formula; symmetry; method; remark; Ni spin magnetic moment m_s [μB]; experimental value
Ni2Mo3O8; #186; r2SCAN+D3; D3 may have made this false; 1.63; ordered moment 1.1 μB (hexagonal, polar honeycomb M2Mo3O8 type, single crystal, for Ni, 2 K, single-crystal neutron diffraction)